DFT results

Crystal & Space group & Case & Functional & Result & expt. \\
\hline
beta-lithium antimonide & - & - & PBEsol & lattice constant a 6.509 Å; density 3.434 g/cm³; mean distance to the nearest neighbour 2.818 Å & a = 6.56 Å (β, cubic), density = 3.29 g/cm³ (β) \\
TiWZn₆ & P4/mmm, tetragonal & - & LDA & lattice constant a 3.774 Å; lattice constant c 7.619 Å; density 9.549 g/cm³; mean distance to the nearest neighbour 2.668 Å; shortest distance from Zn to its first shell of neighbours 2.668 Å; longest distance from Zn to its first shell of neighbours 2.682 Å & - \\
SnSi₂CGe₂ & P3m1, trigonal & P = 4 GPa & rev-vdW-DF2 & lattice constant a 3.161 Å; lattice constant c 12.11 Å; density 5.262 g/cm³; mean distance to the nearest neighbour 2.220 Å; shortest distance from Si to its first shell of neighbours 1.879 Å; longest distance from Si to its first shell of neighbours 2.417 Å & - \\
MgCoGa₄ & I4/mcm, tetragonal & - & PBE & lattice constant a 6.249 Å; lattice constant c 10.34 Å & - \\
Cd2SSe & P-4m2 & - & PBEsol & lattice constant a 4.215 Å; lattice constant c 5.960 Å; density 5.267 g/cm³; mean distance to the nearest neighbour 2.561 Å; shortest distance from S to its first shell of neighbours 2.540 Å; longest distance from S to its first shell of neighbours 2.540 Å & - \\
CoWP & Pnma, orthorhombic & uniaxial strain ε = +3% along [010] & PBEsol & lattice constant a 5.662 Å; lattice constant b 3.822 Å; lattice constant c 6.654 Å; density 12.62 g/cm³; mean distance to the nearest neighbour 2.220 Å; shortest distance from Co to its first shell of neighbours 2.152 Å & - \\
wilkmanite (trinickel tetraselenide) & C2/m, monoclinic & (010) plane strained biaxially by +1.5% & PBE & lattice constant a 12.16 Å; lattice constant b 3.630 Å; lattice constant c 6.303 Å; density 6.809 g/cm³; mean distance to the nearest neighbour 2.441 Å; shortest distance from Ni to its first shell of neighbours 2.400 Å & Ni3Se4 (C2/m): a = 12.15 Å (powder, diffraction, on the paper's own axes); unstrained Ni3Se4 (wilkmanite, C2/m): density = 6.88 g/cm³ \\
MgCd3Zn4O8 & P3m1 & +2% biaxial strain in the (0001) plane & PBEsol & lattice constant a 6.853 Å; lattice constant c 5.362 Å; density 5.718 g/cm³; mean distance to the nearest neighbour 2.013 Å; shortest distance from Zn to its first shell of neighbours 1.959 Å; longest distance from Zn to its first shell of neighbours 2.054 Å & - \\